DFT results

Within rev-vdW-DF2, MoTiSe3Te [P21/m] (+0.5% uniaxial strain along [100]) is found to have a volume of 22.3 Å³/atom.
Within GGA-PBEsol, tetragonal TaNb3C2N2 [I4/mmm, tetragonal] is found to have a volume of 10.7 Å³/atom.
orthorhombic Dy2CdFe2Sn3 [Cmcm, orthorhombic] was studied in GGA-PBE, where its volume equals 22.3 Å³/atom.
trigonal InGa2P2As [P3m1, trigonal] (at 4 GPa) was studied in r²SCAN, where its volume equals 21.8 Å³/atom.
Within GGA-PBEsol, orthorhombic Y3GeN3O2 [Fmm2, orthorhombic] (+1.5% biaxial strain in the (001) plane) is found to have a volume of 12.6 Å³/atom.
tetragonal TaSbO5 [I4mm, tetragonal] (at 1.5 GPa) was studied in SevenNet-0 (machine-learned potential), where its volume equals 18.6 Å³/atom.
Within GGA-PBE, tetragonal PbSnO3 [P4mm, tetragonal] is found to have a volume of 14.6 Å³/atom. In experiments on PbSnO3 (Fd-3m), the volume is 15.39 Å³/atom (diffraction).
Within GGA-PBEsol, hcp Mg [P63/mmc] (+0.75% uniaxial strain along [11-20]) is found to have a volume of 22.5 Å³/atom. In the lab, unstrained Mg (P63/mmc) shows a volume of 23.24 Å³/atom (diffraction).
rhombohedral TiTaCAl [R3m, rhombohedral] was studied in GGA-PBE, where its volume equals 14.3 Å³/atom.
K2Zn6O7 [P42/mnm] (-0.8% biaxial strain in the (001) plane) was studied in MACE-MPA-0 (machine-learned potential), where its volume equals 13.7 Å³/atom. Experimentally, unstrained K2Zn6O7 (P42nm) has a volume of 13.20 Å³/atom (diffraction).
Within Stillinger-Weber (force field), rhombohedral Cd2SSe [R3m, rhombohedral] (+0.5% biaxial strain in the (0001) plane) is found to have a volume of 26.4 Å³/atom.
Within PET-OMat-S (machine-learned potential), tetragonal PdPb2 [I4/mcm, tetragonal] (+1% biaxial strain in the (001) plane) is found to have a volume of 24.7 Å³/atom. Measurements on unstrained PdPb2 (I4/mcm) find a volume of 22.95 Å³/atom (diffraction).
Within MACE-MPA-0 (machine-learned potential), 3R-CaSi2 is found to have a volume of 22.0 Å³/atom. Experiment gives CaSi2 (P-3m1) a volume of 22.25 Å³/atom (diffraction).
monoclinic In8As5Sb3 [Pm, monoclinic] (+3% biaxial strain in the (100) plane) was studied in GGA-PBE, where its volume equals 33.5 Å³/atom.
AlB2-type HfB2 was studied in r²SCAN, where its volume equals 9.9 Å³/atom. Experimentally, HfB2 (P6/mmm) has a volume of 9.90 Å³/atom (diffraction).
Within TPSS, hcp Ta is found to have a volume of 18.4 Å³/atom. Experiment gives Ta (P-421m) a volume of 18.41 Å³/atom (diffraction).